Simulation summary

With r2SCAN+DMFT at 600 K with a fixed double counting, we obtain for μ-phase Ta7Fe6 a percentage of magnetic-ion-derived states at the poorer edge of the DMFT gap Eg, reported as 0 if Eg is zero or set by a wide band of 0.00 % and a DMFT average long-lived local moment per Fe atom of 0.71 μB.

With DFT (r2SCAN), we obtain for a (310) slab of intermetallic CoBe [Pm-3m] a workfunction of 4.3 eV.

Experiment gives LuNiO3 (Pnma) an ordered moment of 1.4 μB (for Ni, the larger of two Ni sites' moments, at 2 K, by neutron diffraction, on a powder). Calculations on LuNiO3 [Pnma] with DFT (r2SCAN) yield a maximum atomic magnetic moment μ_max of 1.33 μB, a μ_0M_s of 0.23 T and an energy gain of the FM state over the most stable alternative spin configuration of 12 meV per magnetic atom.

Calculations on ordered In0.25Ga1.75O3 [P-1] with r2SCANh yield a calculated E_gap with SO coupling of 3.78 eV, a ρ_calc of 6.091 g/cm³ and an energy relative to competing phases of 7 meV/atom.

Calculations on intermetallic HfCoSn [P-62c] (spin-unpolarized) with DFT (r2SCAN) yield a ρ_calc of 11.55 g/cm³, an E_coh per atom of 5.14 eV atom⁻¹ and a density of states at the Fermi level of 0.459 per eV per atom.

Calculations on CsCl-type ScCd with DFT (r2SCAN) yield an enthalpy of formation of -0.3 eV atom⁻¹.

With diffusion Monte Carlo on cohesion (with LDA's fixed nodes, against r2SCAN), we obtain for BeAl2SiN4 [Pc] a ΔE_coh (DMC − DFT) of -0.02 eV atom⁻¹.

With hybrid DFT (HSE06), we obtain for CuSbSe [Pnma] a calculated bandgap energy of 0.3 eV.

With DFT (r2SCAN), we obtain for the (11-20) surface of Mn2NiPtSb2 [R3m] a workfunction of 4.5 eV.

With DFT (r2SCAN), we obtain for CaNi2Zn3 [P6/mmm] a net spin moment of 0.0 Bohr magnetons per atom.

With r2SCAN+rVV10, we obtain for C4H4N2 [Pnnm] a volume per atom of 9 Å³ per atom.

With r2SCAN+rVV10, we obtain for Ba2P2TeO9 [P-1] a shear elastic modulus of 27 GPa and a modulus of elasticity of 71 GPa.

Calculations on NaSrPS4 [P2_1/m] with diffusion Monte Carlo on cohesion (with LDA's fixed nodes, against r2SCAN+rVV10) yield a ΔE_coh (DMC − DFT) of -0.20 eV atom⁻¹.

With r2SCAN+rVV10, we obtain for a (110) slab of pyrophosphoryl fluoride [Cmcm] (remark: perhaps lowered by a distortion) a surface energy per unit area of 0.1 J/m².

Calculations on CaC5H2O4N2·H2O [P2_1/c] with diffusion Monte Carlo on cohesion (with LDA's fixed nodes, against r2SCAN) yield a ΔE_coh (DMC − DFT) of -0.09 eV atom⁻¹.

Calculations on Li2Al2SiO6 [C222] with AFQMC on cohesion (against r2SCAN) yield an AFQMC correction to E_coh of 0.01 eV atom⁻¹.

When LiIn (Fd-3m) is measured, the density is 5.158 g/cm³ (single crystal, 293 K). Calculations on intermetallic LiIn [Fd-3m] with r2SCAN+rVV10 yield a ρ_calc of 5.16 g/cm³, an E_coh per atom of 2.48 eV atom⁻¹ and a density of states at the Fermi level of 0.154 per eV per atom.

Calculations on LiVSiO4 [Cmcm] with r2SCAN+U+rVV10 yield a calculated Eg^dir of 1.72 eV.

With DFT (r2SCAN), we obtain for Cu4ZrSe4 (copper zirconium selenide) [I-42m] a ρ_calc of 5.86 g/cm³, an energy relative to competing phases of 53 meV/atom and an E_coh per atom of 4.08 eV atom⁻¹.

With DFT (r2SCAN), we obtain for Th4NSe3 [Cmmm] a bulk modulus B of 105 GPa.

With r2SCAN+D4, we obtain for Ge3Te4 [R-3m] a ρ_calc of 6.30 g/cm³, an energy relative to competing phases of 35 meV/atom and a density of states at the Fermi level of 0.62 per eV per atom.

Calculations on BaMnSe3 (barium manganese selenide) [C2/c] with hybrid DFT (HSE06) yield a calculated Eg^dir of 0.22 eV.

With r2SCAN+U, we obtain for Cu2CoSiO5 [C2/m] a bulk modulus B of 127 GPa.

Calculations on strontium orthogermanate [P-3m1] with DFT (r2SCAN) yield a shear elastic modulus of 34 GPa and a modulus of elasticity of 88 GPa.